Relaxed structures from a DFT study of Co on Zr's site in PbZrO3 (Pbam)

They can include metastable forms and reference structures, such as a clean host or a free molecule. Learned potentials proposed many of the starting structures, and made any amorphous part.

A periodic cell (CoO48Pb16Zr15, charge +5, net moment 4 μB), relaxed in HSE06:
80
Lattice="-5.9157 0 8.2202 5.9157 0 8.2202 0 11.8259 0" pbc="T T T"
O 0.244 3.287 1.671
O -0.247 9.069 1.775
Zr -1.439 7.449 2.05
O 0.155 0.11 2.545
O 0.378 6.148 2.638
Pb 1.925 7.303 3.743
O 1.503 3.912 3.891
Pb -1.459 4.613 3.995
O -1.305 1.899 4.099
O -1.734 7.659 4.125
O 1.463 9.428 4.11
Pb 0.994 1.585 4.191
Pb -1.277 10.355 4.269
O 2.663 6.102 5.479
O 0.117 0.027 5.622
O -0.082 5.837 5.932
O -2.973 5.868 5.991
O -2.799 11.684 5.96
O 2.986 11.792 5.994
Zr -1.613 1.512 6.18
Zr 4.344 1.454 6.17
O 3.177 3.176 6.206
Zr 1.424 4.448 6.189
Zr -1.38 7.336 6.161
Zr 1.554 10.287 6.176
Zr -4.416 10.431 6.191
O 0.16 2.818 6.311
O -0.278 9.074 6.334
O -3.266 8.623 6.429
O -2.935 2.984 6.61
O 2.871 8.81 6.579
O 1.745 4.707 8.147
Pb 4.663 10.252 8.136
O -1.218 1.14 8.204
O 4.201 7.019 8.201
O -1.737 7.086 8.239
Pb -4.017 7.321 8.186
Pb 1.799 7.438 8.243
Pb -1.22 10.307 8.219
O 1.16 10.612 8.192
O -4.658 10.681 8.248
O 4.779 1.252 8.284
Pb 1.136 1.56 8.258
Pb -4.819 1.934 8.318
Pb -1.782 4.369 8.26
Pb 4.232 4.413 8.343
O -4.183 5.011 8.508
O -3.027 3.067 9.922
O 0.097 2.862 10.021
O 3.052 2.951 10.03
O -3.331 8.459 10.027
O 2.771 8.673 10.048
O -0.193 9.003 10.086
Zr -4.451 10.371 10.238
Zr -1.58 1.416 10.28
Zr 4.27 1.394 10.309
Zr 1.47 4.415 10.278
Co -4.304 4.465 10.322
Zr -1.276 7.347 10.251
Zr 1.51 10.334 10.28
O 0.105 5.943 10.365
O 2.996 11.743 10.414
O 3.216 5.71 10.463
O -2.856 11.665 10.51
O 0.017 0.032 10.601
O -2.949 5.707 10.737
O -1.756 7.744 12.249
Pb 1.094 1.48 12.289
O -1.308 1.812 12.325
O 1.495 4.128 12.331
O 1.438 9.983 12.335
Pb -1.239 10.404 12.315
Pb -1.718 4.383 12.432
Pb 1.794 7.556 12.454
O 0.011 0.012 14.027
O -0.146 5.834 14.221
Zr 1.424 4.51 14.264
Zr -1.452 7.421 14.358
O -0.191 8.972 14.555
O 0.197 2.852 14.735

A periodic cell (CoO48Pb16Zr15, charge +5, net moment 2 μB), relaxed in HSE06 with forces of up to 0.17 eV/Å left:
80
Lattice="-5.9157 0 8.2202 5.9157 0 8.2202 0 11.8259 0" pbc="T T T"
O 0.255 3.295 1.724
O -0.208 9.031 1.887
Zr -1.227 7.193 2.064
O 0.31 5.899 2.276
O 0.374 0.526 2.576
Pb 1.727 7.319 3.922
O 1.635 3.555 3.996
O -1.307 1.931 4.147
Pb -1.739 4.312 4.112
O -1.577 7.612 4.113
O 1.274 10.032 4.082
Pb -1.162 10.079 4.14
Pb 1.019 1.465 4.445
O 2.621 0.422 5.642
O 2.756 5.843 5.578
O -0.087 0.017 5.737
O -3.201 6.068 6.039
O -3.162 0.138 6.091
O -0.142 5.786 6.082
Zr 1.507 10.298 6.126
Zr -1.658 1.454 6.204
Zr 4.415 1.506 6.238
Zr -1.465 7.341 6.213
Zr -4.412 10.294 6.165
O 0.32 2.674 6.26
O 3.291 3.302 6.312
Zr 1.331 4.465 6.284
O -0.158 9.009 6.318
O -2.766 3.178 6.368
O 2.874 8.804 6.363
O -3.022 8.89 6.38
O -1.22 1.242 8.221
O 1.811 4.654 8.216
O 4.256 6.993 8.175
Pb -4.156 7.342 8.206
Pb -1.182 10.281 8.191
O 1.215 10.711 8.184
O 4.667 1.276 8.26
Pb -4.61 1.455 8.277
Pb 1.168 1.507 8.287
Pb -1.831 4.407 8.315
Pb 4.217 4.365 8.318
O -1.787 7.074 8.278
Pb 4.732 10.066 8.261
O -4.787 10.691 8.262
O -4.127 4.839 8.441
Pb 1.878 7.416 8.398
O -3.05 2.958 9.9
O 0.132 2.896 9.997
O -0.157 9.023 10.037
O -3.165 8.659 10.11
O 2.808 8.754 10.066
O 3.192 3.078 10.158
Zr 4.335 1.426 10.322
Zr -1.534 1.526 10.278
Co -4.293 4.301 10.274
Zr 1.418 4.424 10.307
Zr -1.306 7.409 10.285
Zr -4.277 10.351 10.3
Zr 1.575 10.365 10.284
O 0.128 5.993 10.375
O -2.78 11.726 10.42
O 3.048 11.79 10.442
O 3.043 5.918 10.48
O 0.005 0.115 10.675
O -2.838 5.389 10.892
Pb 1.893 7.374 12.213
Pb -1.174 10.387 12.204
O -1.362 2.318 12.306
O -1.645 7.643 12.275
O 1.331 10.07 12.32
Pb 1.183 1.444 12.436
O 1.683 4.164 12.356
Pb -2.001 4.352 12.649
O -0.212 0.001 13.923
O -0.446 5.466 13.894
Zr 1.392 4.411 14.338
Zr -1.479 7.389 14.285
O 0.266 2.714 14.611
O -0.106 8.823 14.606

A periodic cell (CoO48Pb16Zr15, charge +4, net moment 3 μB), relaxed in HSE06 with forces of up to 0.11 eV/Å left:
80
Lattice="-5.9157 0 8.2202 5.9157 0 8.2202 0 11.8259 0" pbc="T T T"
O 0.373 2.945 1.598
O -0.07 8.905 1.715
Co 1.435 4.434 2.067
O -0.138 5.531 2.079
Zr -1.43 7.416 2.056
O 0.049 0.043 2.545
O 1.3 3.965 3.857
Pb -1.589 4.479 3.877
Pb 1.037 1.552 3.991
O -1.31 1.895 4.094
O -1.678 7.598 4.09
O 1.427 9.435 4.091
Pb -1.266 10.342 4.337
Pb 1.943 7.325 4.443
O 0.202 0.057 5.603
O 0.367 6.285 5.63
O 3.005 5.848 5.701
O -2.759 5.702 6.046
O -2.709 11.63 6.002
O 3.103 11.651 5.973
Zr -1.543 1.52 6.172
Zr 4.331 1.467 6.152
O 2.97 2.971 6.183
Zr 1.501 4.379 6.218
Zr -1.423 7.368 6.182
Zr 1.549 10.326 6.198
Zr -4.332 10.389 6.183
O -3.164 8.641 6.261
O 2.668 8.554 6.33
O -0.319 9.137 6.33
O 0.029 2.949 6.366
O -3.028 2.817 6.619
Pb -4.798 1.7 8.114
O -1.204 1.161 8.233
O 4.741 1.179 8.24
O 1.569 4.673 8.172
O -1.683 7.046 8.243
O 4.194 7.084 8.202
Pb 4.776 10.275 8.2
O 1.244 10.563 8.183
O -4.675 10.785 8.242
Pb 1.123 1.623 8.289
Pb -1.807 4.404 8.284
Pb 1.809 7.419 8.306
Pb -1.247 10.289 8.268
Pb -4.172 7.285 8.358
Pb 4.489 4.457 8.5
O -4.136 4.832 8.502
O -2.983 8.869 9.906
O 0.201 2.786 10.11
O 3.238 3.134 10.128
O 2.875 8.767 10.068
O -0.063 8.886 10.084
O -2.821 3.268 10.213
Zr -1.591 1.433 10.306
Zr 4.303 1.391 10.28
Zr 1.396 4.506 10.28
Zr -1.405 7.465 10.291
Zr -4.366 10.291 10.295
Zr 1.52 10.352 10.278
O 2.895 0.051 10.398
O -0.225 5.763 10.443
O 2.933 5.913 10.432
O -3.034 0.056 10.586
O -0.044 11.8 10.572
O -3.436 6.069 10.881
Pb -1.76 4.39 12.132
Pb 1.116 1.505 12.241
O -1.268 1.805 12.334
O -1.738 7.709 12.345
O 1.425 10.007 12.332
O 1.544 4.154 12.353
Pb 1.838 7.581 12.403
Pb -1.179 10.413 12.474
O 0.087 0.033 14.041
Zr 1.501 4.468 14.317
O 0.125 5.957 14.368
Zr -1.326 7.333 14.421
O -0.206 9.039 14.566
O 0.125 2.877 14.728

A periodic cell (CoO48Pb16Zr15, charge +6, net moment 5 μB), relaxed in HSE06 with forces of up to 0.13 eV/Å left:
80
Lattice="-5.9157 0 8.2202 5.9157 0 8.2202 0 11.8259 0" pbc="T T T"
O -0.105 8.936 1.787
O 0.388 2.789 1.928
Co 1.361 4.41 2.122
Zr -1.45 7.413 2.06
Zr 1.49 10.245 2.077
O -0.443 5.495 2.516
O -0.097 0.096 2.572
Pb 1.07 1.549 3.713
Pb -1.906 4.481 3.7
O -1.368 2.369 4.112
O -1.715 7.837 4.077
O 1.473 9.468 4.075
O 1.625 3.534 4.185
Pb -1.354 10.323 4.204
Pb 2 7.344 4.451
O 0.351 0.341 5.396
O -2.461 5.529 5.523
O 0.449 6.319 5.626
O 3.08 5.83 5.774
O 3.162 11.637 5.991
O -2.684 11.71 5.958
Zr -1.334 7.397 6.061
Zr 1.572 10.383 6.096
Zr 4.381 1.479 6.155
Zr -1.525 1.625 6.161
Zr 1.507 4.359 6.164
O -0.318 9.195 6.239
Zr -4.296 10.432 6.166
O -3.195 8.605 6.316
O 2.697 8.605 6.287
O 3.048 2.999 6.496
O -2.962 2.939 6.615
O -0.008 3.067 6.622
O -1.751 7.033 8.124
Pb 4.763 10.268 8.127
O 1.209 10.601 8.102
O -1.251 1.117 8.187
O 4.708 1.274 8.249
Pb -4.676 1.602 8.166
Pb 1.148 1.571 8.227
Pb -1.625 4.363 8.247
Pb 4.215 4.383 8.186
O 1.718 4.773 8.195
O 4.221 7.079 8.208
Pb -4.095 7.508 8.176
Pb 1.801 7.49 8.223
Pb -1.21 10.32 8.194
O -4.644 10.623 8.248
O -4.275 4.797 8.435
O -3.012 8.87 9.892
O 0.158 2.808 10.03
O 2.843 8.785 10.018
O -0.062 8.869 10.046
O -2.704 3.239 10.067
O 3.243 3.269 10.112
Zr 4.301 1.474 10.2
Zr 1.302 4.525 10.201
Zr -1.413 7.486 10.229
Zr 1.517 10.384 10.231
Zr -1.587 1.461 10.274
O -0.288 5.762 10.331
O 2.858 0.129 10.374
O -0.106 11.776 10.514
O 2.817 5.974 10.643
O -3.335 0.324 10.777
O -3.527 5.977 11.002
Pb -1.835 4.336 12.082
Pb 1.108 1.459 12.211
O -1.31 1.794 12.321
O 1.645 4.053 12.266
Pb 1.78 7.594 12.333
O -1.708 7.676 12.307
O 1.464 10.082 12.305
Pb -1.163 10.362 12.522
O 0.108 0.032 14.1
Zr 1.481 4.351 14.243
O 0.292 6.016 14.336
Zr -1.26 7.282 14.41
O -0.201 9.039 14.519
O 0.136 2.912 14.589

A periodic cell (CoO48Pb16Zr15, charge +6, net moment 3 μB), relaxed in HSE06:
80
Lattice="-5.9157 0 8.2202 5.9157 0 8.2202 0 11.8259 0" pbc="T T T"
O 0.476 2.824 1.714
O -0.088 8.94 1.712
Co 1.432 4.384 2.113
Zr -1.476 7.487 2.057
O -0.309 5.335 2.358
O -0.051 0.11 2.603
Pb -1.829 4.45 3.683
Pb 1.167 1.589 3.859
O 1.44 3.938 3.941
O -1.353 2.338 4.097
O -1.655 7.733 4.074
O 1.438 9.501 4.072
Pb -1.292 10.36 4.265
Pb 1.988 7.363 4.429
O -2.452 5.41 5.543
O 0.152 0.138 5.587
O 0.448 6.335 5.649
O 3.077 5.87 5.728
O -2.741 11.706 5.908
O 3.089 11.684 5.958
Zr 4.333 1.479 6.127
Zr -1.367 7.389 6.101
Zr 1.532 10.382 6.138
Zr -1.504 1.554 6.168
O 3.009 3.024 6.219
Zr 1.496 4.412 6.188
O -3.187 8.608 6.235
Zr -4.305 10.395 6.169
O 2.697 8.591 6.283
O -0.3 9.108 6.32
O 0.048 2.997 6.496
O -3.06 2.811 6.685
Pb -4.751 1.706 8.098
Pb 4.781 10.3 8.139
O 1.244 10.577 8.144
O -1.237 1.158 8.193
O 4.706 1.278 8.239
Pb 1.121 1.621 8.216
O 1.695 4.758 8.177
O -1.79 6.985 8.15
O 4.228 7.029 8.207
Pb 1.779 7.476 8.168
Pb -1.232 10.289 8.228
O -4.678 10.825 8.228
Pb -1.796 4.369 8.333
Pb 4.401 4.449 8.364
Pb -4.2 7.318 8.369
O -4.275 4.829 8.575
O -2.992 8.916 9.88
O 0.123 2.853 9.991
O 2.851 8.761 10.039
O -0.083 8.898 10.011
O 3.266 3.232 10.143
Zr 4.319 1.416 10.236
O -2.835 3.341 10.206
Zr 1.301 4.51 10.208
Zr -1.429 7.481 10.24
Zr 1.51 10.376 10.235
Zr -1.553 1.408 10.289
Zr -4.372 10.307 10.284
O 2.902 0.079 10.416
O -0.237 5.798 10.351
O -0.066 11.814 10.514
O -3.144 0.165 10.599
O 2.947 5.885 10.645
O -3.491 6.139 10.868
Pb -1.803 4.359 12.162
Pb 1.132 1.416 12.283
O -1.285 1.821 12.308
O 1.556 4.055 12.287
O -1.68 7.712 12.312
O 1.398 10.051 12.304
Pb 1.795 7.611 12.372
Pb -1.181 10.338 12.517
O 0.084 0.05 14.055
Zr 1.502 4.377 14.234
O 0.283 6.007 14.333
Zr -1.274 7.296 14.408
O -0.212 9.058 14.537
O 0.141 2.902 14.654

A periodic cell (CoO48Pb16Zr15, charge -5, net moment 2 μB), relaxed in HSE06 with forces of up to 0.11 eV/Å left:
80
Lattice="-5.9157 0 8.2202 5.9157 0 8.2202 0 11.8259 0" pbc="T T T"
O 0.17 2.661 1.826
O -0.346 9.188 1.877
O 0.543 6.761 1.964
Zr -1.422 7.345 2.074
Co 0.484 4.818 2.32
O 0.009 11.799 2.356
Pb 1.343 1.901 3.667
Pb -1.629 4.438 3.84
Pb 1.739 7.319 3.818
Pb -1.116 10.339 3.955
O -1.3 1.709 4.116
O 1.446 4.18 4.123
O -1.446 7.641 4.095
O 1.268 9.988 4.104
O 2.957 5.87 5.84
O -3.05 5.996 5.789
O -0.102 11.656 6.049
O 3.03 11.715 6.006
O -2.989 0.04 6.065
Zr -1.526 1.511 6.136
O -0.023 5.87 6.108
Zr 1.558 10.352 6.122
Zr 4.316 1.484 6.17
O 2.932 2.885 6.153
Zr 1.423 4.456 6.23
Zr -1.422 7.327 6.164
O -2.942 8.875 6.244
Zr -4.302 10.325 6.168
O 0.114 2.827 6.463
O -2.933 2.957 6.518
O -0.048 8.847 6.48
O 2.849 8.759 6.465
Pb -1.114 10.327 7.962
Pb 1.147 1.621 8.148
O -4.295 4.857 8.141
O -1.185 1.123 8.232
O 4.65 1.131 8.207
Pb -4.73 1.615 8.203
O 4.215 7.028 8.225
O -1.796 7.126 8.219
Pb -4.287 7.221 8.223
Pb 1.789 7.483 8.171
Pb 4.72 10.257 8.173
O -4.68 10.557 8.214
O 1.274 10.607 8.213
O 1.764 4.628 8.254
Pb -2.136 4.415 8.636
Pb 4.502 4.424 8.639
O 0.16 2.8 9.992
O 2.814 8.715 9.997
O -0.104 8.981 10.002
O -2.783 2.858 10.248
O 3.152 3.076 10.224
Zr -1.386 7.425 10.237
O -3.163 8.702 10.216
Zr -1.458 1.327 10.277
Zr 4.374 1.388 10.279
Zr 1.367 4.433 10.271
O 0.03 5.948 10.331
Zr 1.538 10.313 10.261
Zr -4.376 10.352 10.251
O 3.035 11.703 10.428
O -2.936 11.755 10.39
O -2.773 5.896 10.589
O 0.096 11.799 10.63
O 2.834 5.969 10.712
Pb -2.068 4.396 12.165
O -1.24 1.685 12.34
O 1.306 4.128 12.312
O -1.472 7.699 12.323
O 1.33 9.997 12.329
Pb 1.685 7.218 12.379
Pb 1.105 1.464 12.455
Pb -1.059 10.279 12.482
O 0.028 11.788 14.04
O 0.056 5.959 14.243
Zr 1.458 4.406 14.323
Zr -1.453 7.288 14.334
O -0.178 8.986 14.546
O 0.171 2.762 14.605

A periodic cell (CoO48Pb16Zr15, charge -4, net moment 3 μB), relaxed in HSE06 with forces of up to 0.10 eV/Å left:
80
Lattice="-5.9157 0 8.2202 5.9157 0 8.2202 0 11.8259 0" pbc="T T T"
O -0.307 9.14 1.828
O 0.21 2.666 1.851
O 0.419 6.575 2.036
Co 0.962 4.603 2.092
Zr -1.455 7.427 2.055
O -0.012 11.801 2.417
Pb -1.476 4.409 3.688
Pb 1.227 1.774 3.789
Pb 1.723 7.301 3.846
O -1.266 1.774 4.115
O 1.447 4.177 4.116
O -1.543 7.614 4.102
O 1.271 9.989 4.113
Pb -1.106 10.419 4.087
O 2.946 5.89 5.856
O -3.041 5.967 5.887
O -2.978 0.038 6.007
O -0.094 11.697 5.951
O 3.026 11.729 6.027
Zr -1.524 1.515 6.146
O 0.017 5.911 6.129
Zr 1.554 10.36 6.132
Zr 4.325 1.493 6.163
O 2.955 2.915 6.163
Zr 1.431 4.452 6.216
Zr -1.418 7.317 6.191
O -3.002 8.832 6.227
Zr -4.314 10.334 6.166
O 0.122 2.83 6.478
O -2.913 2.975 6.533
O 2.841 8.771 6.49
O -0.091 8.888 6.475
Pb 1.771 7.452 8.143
Pb -1.122 10.278 8.059
Pb 4.72 10.26 8.117
O -1.187 1.128 8.222
O 4.657 1.159 8.211
Pb -4.701 1.646 8.202
Pb 1.154 1.622 8.183
O -4.32 4.753 8.224
O 4.193 7.007 8.227
O -1.787 7.146 8.232
O -4.684 10.591 8.206
O 1.218 10.646 8.213
O 1.798 4.617 8.255
Pb -4.278 7.227 8.334
Pb -2.05 4.373 8.503
Pb 4.442 4.476 8.564
O 0.17 2.809 10.007
O 2.803 8.761 9.958
O -0.158 8.997 9.999
O -2.767 2.941 10.192
O 3.163 3.076 10.23
O -3.212 8.681 10.187
Zr -1.499 1.353 10.269
Zr 4.364 1.392 10.253
Zr 1.385 4.448 10.294
O -0.005 5.915 10.336
Zr -1.399 7.391 10.266
Zr -4.399 10.345 10.252
Zr 1.525 10.332 10.265
O -2.968 11.779 10.405
O 2.993 11.751 10.447
O -2.873 5.89 10.562
O 0.05 11.807 10.634
O 2.87 5.972 10.655
Pb -2.068 4.355 12.129
O -1.27 1.716 12.327
O 1.377 4.128 12.334
O -1.511 7.694 12.325
O 1.314 9.992 12.319
Pb 1.099 1.478 12.428
Pb 1.813 7.275 12.442
Pb -1.07 10.303 12.453
O 0.01 11.787 14.029
Zr 1.441 4.427 14.342
O 0.043 5.946 14.274
Zr -1.446 7.29 14.332
O 0.172 2.762 14.601
O -0.193 8.992 14.561

A periodic cell (CoO48Pb16Zr15, charge +7, net moment 2 μB), relaxed in DD-RSH-CAM with forces of up to 0.10 eV/Å left:
80
Lattice="-5.9157 0 8.2202 5.9157 0 8.2202 0 11.8259 0" pbc="T T T"
O -0.13 8.979 1.826
O 0.357 2.692 1.858
O -0.107 0.091 2.616
O -0.353 5.427 2.599
Pb 1.09 1.477 3.736
Pb -2.074 4.373 3.781
O -1.323 2.355 4.077
O 1.646 3.453 4.149
O -1.691 7.783 4.083
O 1.497 9.495 4.093
Pb -1.308 10.345 4.248
Pb 2.035 7.399 4.471
O 0.329 0.301 5.417
O -2.443 5.479 5.566
O 0.467 6.302 5.56
O 3.088 5.87 5.734
Zr -1.325 7.373 6.029
O 3.147 11.647 5.991
O -2.677 11.694 5.966
Zr 4.334 1.467 6.125
Zr 1.473 4.356 6.124
Zr 1.571 10.391 6.125
Zr -1.517 1.6 6.184
Zr -4.275 10.416 6.181
O -3.189 8.574 6.266
O 2.687 8.607 6.287
O -0.295 9.127 6.269
O -2.968 2.889 6.542
O 3.058 3.041 6.469
O -0.035 3.115 6.606
Pb -4.812 1.502 7.952
O -4.048 4.914 8.123
O -1.772 6.853 8.127
Pb 4.799 10.298 8.101
O 1.227 10.532 8.121
O -1.233 1.16 8.187
O 4.631 1.3 8.24
Pb 4.105 4.312 8.174
Pb -1.921 4.428 8.17
O 1.723 4.735 8.175
O 4.206 7.156 8.22
Pb -4.155 7.372 8.176
Pb 1.766 7.543 8.184
Pb -1.199 10.271 8.241
Pb 1.114 1.616 8.255
O -4.636 10.646 8.259
O -2.965 8.915 9.898
O -2.549 3.331 10.013
O -0.117 8.881 10.04
O 0.241 2.763 10.11
O 3.237 3.205 10.129
O 2.784 8.762 10.069
Zr 4.261 1.41 10.197
Zr 1.279 4.53 10.18
Zr 1.456 10.407 10.248
Zr -1.558 1.435 10.271
Co -4.378 4.419 10.307
Zr -1.469 7.454 10.291
Zr 4.359 7.535 10.271
Zr -4.41 10.217 10.284
O 2.843 0.073 10.403
O -0.261 5.773 10.396
O -0.127 11.765 10.428
O 2.958 5.854 10.627
O -3.324 0.36 10.783
O -3.333 6.207 11.001
Pb -1.766 4.404 12.127
Pb 1.106 1.583 12.217
O -1.278 1.776 12.316
O 1.648 4.06 12.276
O 1.36 10.084 12.34
Pb 1.754 7.623 12.405
O -1.622 7.804 12.357
Pb -1.162 10.236 12.491
O 0.197 0.165 14.337
O 0.261 6.081 14.254
Zr 1.421 4.412 14.358
Zr -1.28 7.317 14.438
O -0.213 9.096 14.52
O 0.094 2.95 14.595

A periodic cell (CoO48Pb16Zr15, charge +7, net moment 6 μB), relaxed in DD-RSH-CAM:
80
Lattice="-5.9157 0 8.2202 5.9157 0 8.2202 0 11.8259 0" pbc="T T T"
O -0.131 8.983 1.831
O 0.372 2.761 1.859
Co 1.486 4.443 2.078
O -0.099 0.112 2.612
O -0.32 5.43 2.615
Pb 1.094 1.482 3.744
Pb -2.07 4.374 3.788
O -1.313 2.356 4.077
O -1.689 7.782 4.083
O 1.494 9.495 4.091
O 1.634 3.455 4.166
Pb -1.297 10.341 4.25
Pb 2.029 7.391 4.461
O 0.333 0.302 5.423
O -2.444 5.482 5.57
O 0.464 6.305 5.568
O 3.085 5.869 5.736
Zr -1.325 7.372 6.031
O 3.151 11.643 6.001
O -2.676 11.691 5.963
Zr 4.339 1.464 6.127
Zr 1.469 4.354 6.13
Zr 1.573 10.387 6.122
Zr -1.517 1.596 6.182
Zr -4.277 10.417 6.175
O -3.192 8.576 6.264
O 2.689 8.604 6.284
O -0.298 9.131 6.268
O -2.973 2.883 6.531
O 3.053 3.033 6.471
O -0.042 3.115 6.615
Pb -4.791 1.504 7.945
O -4.064 4.899 8.135
O -1.778 6.861 8.13
Pb 4.806 10.303 8.088
O 1.229 10.527 8.121
O -1.236 1.158 8.185
O 4.638 1.315 8.245
Pb 4.106 4.308 8.169
Pb -1.933 4.416 8.179
O 1.726 4.735 8.178
O 4.206 7.157 8.221
Pb -4.156 7.381 8.172
Pb 1.768 7.535 8.183
Pb -1.201 10.276 8.242
Pb 1.109 1.605 8.254
O -4.631 10.637 8.258
O -2.968 8.914 9.904
O -2.545 3.322 10.018
O -0.119 8.879 10.045
O 0.247 2.759 10.114
O 3.243 3.208 10.135
O 2.785 8.761 10.071
Zr 4.266 1.413 10.199
Zr 1.284 4.529 10.184
Zr 1.464 10.406 10.246
Zr -1.557 1.431 10.273
Zr -1.467 7.448 10.278
Zr 4.362 7.537 10.272
Zr -4.411 10.219 10.281
O 2.845 0.078 10.4
O -0.259 5.77 10.395
O -0.123 11.762 10.421
O 2.967 5.854 10.63
O -3.323 0.364 10.788
O -3.348 6.188 10.99
Pb -1.784 4.398 12.118
Pb 1.107 1.578 12.215
O -1.277 1.774 12.316
O 1.651 4.061 12.278
O 1.357 10.083 12.336
Pb 1.755 7.613 12.399
O -1.632 7.793 12.35
Pb -1.16 10.223 12.47
O 0.2 0.168 14.344
O 0.264 6.086 14.257
Zr 1.415 4.411 14.359
Zr -1.284 7.314 14.438
O -0.217 9.096 14.509
O 0.091 2.953 14.59

A periodic cell (CoO48Pb16Zr15, charge +5), relaxed in DD-RSH-CAM with forces of up to 0.14 eV/Å left:
80
Lattice="-5.9157 0 8.2202 5.9157 0 8.2202 0 11.8259 0" pbc="T T T"
O -0.079 8.894 1.794
O 0.417 2.659 1.969
Zr 1.478 10.2 2.066
Co 1.334 4.244 2.44
O -0.104 -0.001 2.527
O -0.326 5.194 2.647
Pb 1.051 1.46 3.679
Pb -1.947 4.433 3.739
O -1.383 2.255 4.071
O 1.513 3.54 4.135
O -1.698 7.79 4.067
O 1.486 9.427 4.086
Pb -1.324 10.36 4.242
Pb 1.972 7.314 4.412
O 0.387 0.261 5.333
O -2.495 5.562 5.548
O 0.443 6.345 5.646
O 3.043 5.853 5.746
O 3.192 11.632 6.021
O -2.636 11.674 5.974
Zr -1.505 1.645 6.143
Zr -1.333 7.397 6.067
Zr 1.599 10.364 6.107
Zr 4.372 1.529 6.171
Zr 1.498 4.34 6.178
O -3.224 8.577 6.232
O -0.315 9.195 6.239
Zr -4.256 10.447 6.178
O 2.714 8.62 6.312
O -2.939 2.901 6.43
O 3.038 3.012 6.414
O 0.055 2.989 6.538
Pb 4.839 10.378 8.046
O -4.149 4.791 8.09
O -1.747 7.07 8.14
O 1.204 10.6 8.085
O -1.278 1.217 8.218
O 4.751 1.341 8.228
Pb -4.667 1.741 8.167
O 1.709 4.721 8.19
O 4.226 7.077 8.19
Pb -4.134 7.423 8.195
Pb 1.807 7.533 8.176
Pb -1.165 10.382 8.224
O -4.602 10.563 8.244
Pb 1.077 1.638 8.315
Pb -1.931 4.382 8.299
Pb 4.178 4.452 8.329
O -3.016 8.83 9.928
O 2.854 8.812 9.982
O -0.032 8.906 10.002
O 3.221 3.205 10.066
Zr 4.31 1.469 10.199
O 0.148 2.834 10.15
O -2.827 3.241 10.232
Zr 1.289 4.559 10.198
Zr -1.377 7.556 10.204
O 2.882 0.112 10.332
Zr -1.602 1.495 10.325
Zr 4.362 7.524 10.266
Zr 1.498 10.465 10.255
O -0.267 5.809 10.398
O -0.134 11.756 10.393
O 2.945 5.902 10.521
O -3.322 0.308 10.806
O -3.573 5.849 11.082
Pb -1.819 4.513 12.085
O 1.779 4.079 12.221
O -1.266 1.671 12.34
O -1.77 7.642 12.278
O 1.467 10.102 12.301
Pb 1.123 1.683 12.355
Pb 1.774 7.651 12.435
Pb -1.131 10.468 12.575
O 0.239 6.082 14.169
O 0.1 11.802 14.182
Zr 1.479 4.465 14.347
O 0.184 2.885 14.448
Zr -1.302 7.324 14.39
O -0.214 9.05 14.462

A periodic cell (CoO48Pb16Zr15, charge +5, net moment 4 μB), relaxed in DD-RSH-CAM with forces of up to 0.17 eV/Å left:
80
Lattice="-5.9157 0 8.2202 5.9157 0 8.2202 0 11.8259 0" pbc="T T T"
O -0.097 8.91 1.796
O 0.377 2.599 1.953
Zr 1.468 10.199 2.066
Co 1.3 4.327 2.385
O -0.338 5.264 2.593
O -0.114 11.813 2.56
Pb 1.061 1.462 3.69
Pb -1.972 4.425 3.72
O -1.381 2.296 4.089
O -1.683 7.792 4.064
O 1.473 9.456 4.089
O 1.564 3.506 4.175
Pb -1.328 10.349 4.229
Pb 2.002 7.354 4.45
O 0.37 0.262 5.347
O -2.463 5.535 5.516
O 0.457 6.336 5.638
O 3.064 5.842 5.742
O 3.173 11.642 6.007
O -2.658 11.682 5.979
Zr -1.327 7.394 6.062
Zr 1.587 10.382 6.104
Zr 4.375 1.509 6.166
Zr -1.511 1.637 6.152
Zr 1.497 4.33 6.168
O -3.218 8.575 6.221
O -0.31 9.181 6.241
Zr -4.266 10.442 6.177
O 2.698 8.608 6.296
O -2.942 2.9 6.456
O 3.06 3.022 6.46
O 0.058 2.984 6.554
O -4.099 4.886 8.069
O -1.759 7.071 8.134
Pb 4.823 10.347 8.069
O 1.212 10.573 8.094
O -1.267 1.199 8.22
O 4.738 1.28 8.227
Pb -4.681 1.649 8.166
O 1.721 4.72 8.192
O 4.215 7.084 8.197
Pb -4.133 7.38 8.174
Pb 1.797 7.547 8.192
Pb -1.172 10.35 8.239
O -4.627 10.61 8.245
Pb 1.081 1.621 8.303
Pb -1.896 4.394 8.275
Pb 4.142 4.424 8.262
O -2.999 8.877 9.933
O 2.848 8.788 10.003
O -0.052 8.892 10.016
O 0.159 2.822 10.133
O 3.239 3.213 10.089
Zr 4.323 1.461 10.193
O -2.795 3.255 10.178
Zr 1.274 4.564 10.2
Zr -1.414 7.546 10.235
Zr -1.599 1.505 10.315
Zr 4.378 7.494 10.269
Zr 1.498 10.452 10.255
O 2.886 0.097 10.358
O -0.278 5.805 10.393
O -0.125 11.758 10.411
O 2.926 5.899 10.56
O -3.331 0.334 10.792
O -3.483 5.995 11.053
Pb -1.804 4.502 12.1
O 1.725 4.073 12.226
O -1.276 1.716 12.336
Pb 1.114 1.662 12.316
O -1.717 7.693 12.316
O 1.447 10.087 12.305
Pb 1.768 7.645 12.418
Pb -1.124 10.439 12.548
O 0.242 6.066 14.18
O 0.096 11.815 14.16
Zr 1.472 4.431 14.347
Zr -1.281 7.32 14.4
O 0.171 2.886 14.495
O -0.209 9.052 14.485
